{"formula": "orthorhombic SiS2", "sg": "Ibam", "xc": "PBE+D3(BJ)", "lattice constant a [Å]": 5.392, "lattice constant b [Å]": 9.544, "lattice constant c [Å]": 5.520, "density [g/cm³]": 2.156, "mean distance to the nearest neighbour [Å]": 2.140, "shortest distance from Si to another atom [Å]": 2.140, "observed": "a = 5.564 Å (structure determination, on the paper's own axes), density = 2.02 g/cm³ (orthorhombic)"}
{"formula": "monoclinic S4 Sn1 W1", "sg": "P2/m, monoclinic", "case": "at 2 GPa", "xc": "rev-vdW-DF2", "lattice constant a [Å]": 5.378, "lattice constant b [Å]": 3.423, "lattice constant c [Å]": 6.540, "density [g/cm³]": 5.948, "mean distance to the nearest neighbour [Å]": 2.438, "shortest distance from S to its first shell of neighbours [Å]": 2.373}
{"formula": "1T-SnSe2", "sg": "P-3m1, trigonal", "xc": "rev-vdW-DF2", "lattice constant a [Å]": 3.866, "lattice constant c [Å]": 6.090, "density [g/cm³]": 5.829, "mean distance to the nearest neighbour [Å]": 2.746, "observed": "a = 3.81, c = 6.14 Å (single crystal), density = 6.01 g/cm³ (trigonal)"}
{"formula": "monoclinic ordered Mg0.125Zn0.875Te", "sg": "Pm, monoclinic", "case": "+0.8% [100] uniaxial strain", "xc": "DFT (PBEsol)", "lattice constant a [Å]": 7.532, "lattice constant b [Å]": 4.297, "lattice constant c [Å]": 14.19, "density [g/cm³]": 5.435, "mean distance to the nearest neighbour [Å]": 2.638, "shortest distance from Mg to its first shell of neighbours [Å]": 2.730}